Task: estimate the r2SCAN+rVV10 result for Ba3Sr2Ti5O15 (space group C2/m).
Answer: volume 12.3 Å^3/atom

Q: What does BLYP give for NaCl-type barium sulfide?
A: The volume is 34.9 Å^3/atom.
In the lab, BaS (Fm-3m) shows a volume of 32.58 Å³/atom (diffraction).

Task: estimate the r2SCANh result for ordered Mg₀.₇₅Cd₀.₂₅ (space group P6₃/mmc).
Answer: volume 21.4 Å^3/atom

Task: estimate the r2SCAN+D4 result for rhombohedral boron carbide (space group R3̄m).
Answer: volume 7.3 Å^3/atom

Task: estimate the B3LYP result for Ba₂ZnV₂O₈ (space group P2₁/c).
Answer: volume 16.0 Å^3/atom
Experiment gives it a volume of 15.12 Å³/atom (diffraction).

Task: estimate the MACE-MPA-0 (a learned potential that was trained on PBE), at its own relaxed structure and not DFT's result for Li3N (space group P6/mmm).
Answer: volume 10.9 Å^3/atom
Experimentally, it has a volume of 11.36 Å³/atom (diffraction).

Task: estimate the r2SCAN+D3 result for orthorhombic strontium hydride.
Answer: volume 14.6 Å^3/atom
In the lab, SrH2 (Pnma) shows a volume of 14.93 Å³/atom (293 K, diffraction).

Q: What does optB88-vdW give for AgCd2GaS4 (space group Pmn21)?
A: The volume is 23.9 Å^3/atom.
As measured, it has a volume of 23.30 Å³/atom (293 K, diffraction).

Q: What does DFT-HSE06 give for NiPS3 (space group C2/m)?
A: The volume is 21.4 Å^3/atom.

Q: What does DFT-PBE give for Be₃Mn₄Si₃O₁₂S (space group P4̄3n)?
A: The volume is 12.5 Å^3/atom.
Experiment gives it a volume of 12.14 Å³/atom (diffraction).

Task: estimate the AM05 result for chalcopyrite copper gallium telluride.
Answer: volume 27.0 Å^3/atom

Q: What does HSEsol give for rock-salt potassium fluoride?
A: The volume is 18.4 Å^3/atom.
As measured, it has a volume of 19.11 Å³/atom (diffraction).